First-principles data

According to r2SCAN+D3(BJ), Ta2CTe2 (R-3m) has an atomic volume of 19.9 A^3/atom.

According to PBEsol, CsRbNa2Ti2O6 (Amm2) has an atomic volume of 15.2 A^3/atom.

Measurements on FePt (P4/mmm) find a volume of 13.70 Å³/atom (diffraction). At the PBEsol level, FePt (iron platinum) (P4/nmm) shows an atomic volume of 13.4 A^3/atom.

According to PBEsol, NaScW2O8 (I-4) has an atomic volume of 11.5 A^3/atom.

At the rVV10 level, ZrSn2S3Se3 (P3m1) shows an atomic volume of 25.2 A^3/atom.

According to HSE12s, LaAg2Ga2 (I4/mmm) has an atomic volume of 21.5 A^3/atom.

According to MACE-MPA-0 (machine-learned potential), BeAg2SnTe4 (I-4) has an atomic volume of 31.0 A^3/atom.

At the rVV10 level, HfSnSe3Te (P3m1) shows an atomic volume of 27.9 A^3/atom.